{"compound": "Be₂Mg₂STe₃", "space_group": "P4̄m2", "method": "DFT-HSE06", "computed band gap E_g [eV]": 2.65}
{"compound": "CdHg₅S₄Te₂", "space_group": "P3m1", "system": "+3% axial strain in the [112̄0] direction", "method": "PBEsol+D3", "computed band gap E_g [eV]": 0.00}
{"compound": "CsCl-type PdCu", "method": "HISS", "computed band gap E_g [eV]": 0.00, "lab value": "band gap 0 eV (metallic, no gap)"}
{"compound": "RhPt₂Al₄", "space_group": "R3̄m", "method": "r2SCAN+SOC", "computed band gap E_g [eV]": 0.00}
{"compound": "NaAg₃ZrSe₄", "space_group": "P4̄3m", "system": "(111) biaxial strain, ε = -1%", "method": "M08-HX", "computed band gap E_g [eV]": 4.34}
{"compound": "SrGaAlTe₄", "space_group": "P4/nbm", "method": "LDA+SOC", "computed band gap E_g [eV]": 0.65}
{"compound": "MgCN2", "space_group": "R-3m", "method": "DFT-r2SCAN", "computed band gap E_g [eV]": 4.25}
{"compound": "lithium thiogallate", "space_group": "I4̄2d", "method": "DFT-HSE06", "computed band gap E_g [eV]": 4.22, "lab value": "LiGaS2 (orthorhombic Pna21): band gap 4.15 eV (single crystal, optical absorption)"}
{"compound": "TaMo₄", "space_group": "I4/m", "method": "OFR2", "computed band gap E_g [eV]": 0.00}
{"compound": "MgZn₃S₃Se", "space_group": "Amm2", "method": "PBEsol0", "computed band gap E_g [eV]": 3.69}
{"compound": "MgZnSi₂Sb₃P", "space_group": "P1", "system": "-1.6% axial strain in the [001] direction", "method": "revTPSS", "computed band gap E_g [eV]": 0.63}
{"compound": "CsAlSe₂", "space_group": "Ama2", "method": "LDA+SOC", "computed band gap E_g [eV]": 2.44}